HfTa2N (space group P4/nmm) by WC → density of states N(E) averaged over approximately E_F ± 0.2 eV 0.668 states/eV per atom
CaAuGaAl₂ (space group I4mm) by WC → density of states N(E) averaged over approximately E_F ± 0.2 eV 0.338 states/eV per atom
VRh₂Ni (space group P4/mmm), cell parameters taken from TiRh₂Ni by LDA+SOC → density of states N(E) averaged over approximately E_F ± 0.2 eV 1.050 states/eV per atom, maximum local spin moment 0.000 μ_B
ZrAl₂Si (space group I4/mmm) by DFT-HSE06 → density of states N(E) averaged over approximately E_F ± 0.2 eV 0.345 states/eV per atom, ⟨v_F⟩ 5.888 10⁵ m/s, G_Hill 84.12 GPa, aggregate Young's modulus Y (VRH) 204.5 GPa, stiffness matrix element C11 223.5 GPa, stiffness matrix element C12 114.7 GPa
awaruite (Ni₃Fe), under uniaxial strain of -1% in the [110] direction by OFR2 → density of states N(E) averaged over approximately E_F ± 0.2 eV 0.706 states/eV per atom, ⟨v_F⟩ 3.201 10⁵ m/s, spin polarisation in the vicinity of the Fermi level -58.45 %, maximum local spin moment 2.951 μ_B [observed: unstrained Ni3Fe (Pm-3m): ordered moment = 2.97 μB (for Fe, neutron diffraction)]
ZrC₂ (space group P6/mmm) by rSCAN → density of states N(E) averaged over approximately E_F ± 0.2 eV 0.293 states/eV per atom, ⟨v_F⟩ 8.633 10⁵ m/s
HfTiO (space group P3m1) by DFT-HSE06 → density of states N(E) averaged over approximately E_F ± 0.2 eV 0.225 states/eV per atom, ⟨v_F⟩ 6.291 10⁵ m/s
Mo₆RuCo (space group Pm-3) by DFT-r2SCAN → density of states N(E) averaged over approximately E_F ± 0.2 eV 1.008 states/eV per atom, spin polarisation in the vicinity of the Fermi level -0.91 %, maximum local spin moment 1.812 μ_B
V2Ni2PtPd (space group Pmm2), -0.5% biaxial strain in the (100) plane by r2SCAN+SOC → density of states N(E) averaged over approximately E_F ± 0.2 eV 0.806 states/eV per atom, strain-induced change in total energy 0.837 meV per atom, ⟨σ_∥⟩ (tension positive) -1.997 GPa
Co₂Zn₂Ge (space group P-3m1), uniaxial ε_[11-20] = -2.4%, ε_⊥ = 0 by DFT-r2SCAN → density of states N(E) averaged over approximately E_F ± 0.2 eV 0.572 states/eV per atom, strain-induced change in total energy 6.347 meV per atom, uniaxial stress (tension positive) -6.458 GPa
Fe₃PbGe₂ (space group P-6m2), cell parameters taken from Fe₃Sn₂Pb by PBEsol+SOC → density of states N(E) averaged over approximately E_F ± 0.2 eV 0.671 states/eV per atom, maximum local spin moment 2.478 μ_B, largest magnitude of the atomic orbital moment μ_L 0.079 μ_B
nickel monoboride (NiB) (space group I4₁/amd) by DFT-PBEsol → density of states N(E) averaged over approximately E_F ± 0.2 eV 0.576 states/eV per atom, relative total energy (Cmcm phase taken as zero) 15.41 meV per atom
MnNi₅ (space group Cmmm), strained +2.25% in shear between [100] and [010] by DFT-PBEsol → density of states N(E) averaged over approximately E_F ± 0.2 eV 1.170 states/eV per atom, spin polarisation in the vicinity of the Fermi level -19.03 %, maximum local spin moment 3.037 μ_B, strain-induced change in total energy 2.487 meV per atom, shear stress σ_s 3.323 GPa
La₂CuAl (space group Pmm2) by DFT (LDA) → density of states N(E) averaged over approximately E_F ± 0.2 eV 0.721 states/eV per atom, ⟨v_F⟩ 3.041 10⁵ m/s
HfZrSn₂As₂ (space group P4mm) by HSE12s → density of states N(E) averaged over approximately E_F ± 0.2 eV 0.391 states/eV per atom
Sc₆Al₂CN (space group Fm-3m), under uniaxial strain of -2.4% in the [111] direction by DFT-r2SCAN → density of states N(E) averaged over approximately E_F ± 0.2 eV 0.312 states/eV per atom, strain-induced change in total energy 7.014 meV per atom, uniaxial stress (tension positive) -5.356 GPa